At the HSE06 level, Ca₃Ga₄O₉ (space group Cmm2, orthorhombic) shows a theoretical energy band gap of 4.44 eV.

According to G0W0 with spin-orbit coupling, Aurivillius-phase CaBi₂Ta₂O₉ (space group Cmc2₁, orthorhombic) has a theoretical energy band gap of 4.60 eV.

According to HSE06, MgTeO4 (space group P2/c) has a theoretical energy band gap of 3.62 eV.

At the HSE06 level, stannite-type Cu₂ZnGeS₄ shows a theoretical energy band gap of 1.68 eV. Experimentally, it has a band gap of 2.25 eV (stannite, 300 K, direct).

At the HSE06 level, tetragonal NaTaO₃ shows a theoretical energy band gap of 3.80 eV. In the lab, NaTaO3 (perovskite, Pnma) shows a band gap of 4.0 eV (approximate).

According to HSE06, Mg₂Cd₃Se₅ (space group I4̄m2, tetragonal) has a theoretical energy band gap of 2.19 eV.

According to r2SCANh, In₂AlP₃ (space group I4̄m2, tetragonal) has a theoretical energy band gap of 2.30 eV.

At the r2SCAN level, spinel ZnCr₂O₄ shows a theoretical energy band gap of 2.66 eV.

According to HSE06, Sr₂CaMoO₆ (space group I4/m, tetragonal) has a theoretical energy band gap of 3.70 eV. In experiments on Sr2CaMoO6 (P21/c), the band gap is 2.7 eV (powder, diffuse reflectance).

According to r2SCAN, PrMgSn (space group I4/mmm, tetragonal) (remark: 4f levels left out) has a theoretical energy band gap of 0.00 eV.

At the r2SCAN+rVV10 level, Bi3AsSe2 (space group C2/c) shows a theoretical energy band gap of 0.00 eV.

According to r2SCANh, Mg₂GeSiN₄ (space group Pmn2₁, orthorhombic) has a theoretical energy band gap of 3.91 eV.

At the DD-RSH-CAM with spin-orbit coupling level, Lu₂(CN₂)₃ (space group R3̄c, rhombohedral) shows a theoretical energy band gap of 6.87 eV.

At the r2SCAN level, TaNbO4 (space group P21) shows a theoretical energy band gap of 0.39 eV.

At the DD-r2SCANH level, K₃NO₄ (space group Pnma, orthorhombic) shows a theoretical energy band gap of 7.94 eV.

At the HSE06 level, Ca₂Zn₃S₅ (space group I4̄m2, tetragonal) shows a theoretical energy band gap of 3.25 eV.

According to HSE06, Gd₃MgO (space group Pm3̄m, cubic) has a theoretical energy band gap of 0.00 eV.

At the r2SCANh level, MgGa₂O₄ (space group P2₁/c, monoclinic) shows a theoretical energy band gap of 4.13 eV.

At the r2SCAN+rVV10 level, CdAsP (space group I2₁2₁2₁, orthorhombic) shows a theoretical energy band gap of 0.82 eV.

According to r2SCAN, SrCu₅P₂ (space group Immm, orthorhombic) has a theoretical energy band gap of 0.00 eV.

According to an optimally tuned hybrid with spin-orbit coupling, CdZnSi₂P₄ (space group I4̄, tetragonal) has a theoretical energy band gap of 2.20 eV.

At the HSE06 level, Na3VOS3 (space group Pnma) shows a theoretical energy band gap of 2.86 eV.

At the r2SCANh level, Pb₄ZrTi₃O₁₂ (space group I4mm, tetragonal) shows a theoretical energy band gap of 3.18 eV.

According to HSE06, CdZn₄Se₄S (space group I4̄, tetragonal) has a theoretical energy band gap of 2.26 eV.

At the HSE06 level, Hf₃GeO₈ (space group P4̄3m, cubic) shows a theoretical energy band gap of 6.14 eV.

At the DD-r2SCANH with spin-orbit coupling level, Na₂BaSiS₄ (space group I4̄2m, tetragonal) shows a theoretical energy band gap of 4.93 eV.

According to HSE06, K2PdF4 (space group C2/m) has a theoretical energy band gap of 4.26 eV.

At the G0W0 with spin-orbit coupling level, Sc₃GaO₆ (space group Ia3̄, cubic) shows a theoretical energy band gap of 4.97 eV.

According to HSE06, beta-NaFeO2-type CdGeN₂ has a theoretical energy band gap of 2.31 eV.

According to HSE06, K₂PtSe₂ (space group Immm, orthorhombic) has a theoretical energy band gap of 2.00 eV.

According to G0W0 with spin-orbit coupling, Ba₂Nb₂O₇ (space group P1̄, triclinic) has a theoretical energy band gap of 6.93 eV.

At the HSE06 level, CdIn2GeP4 (space group I-42m) shows a theoretical energy band gap of 1.58 eV.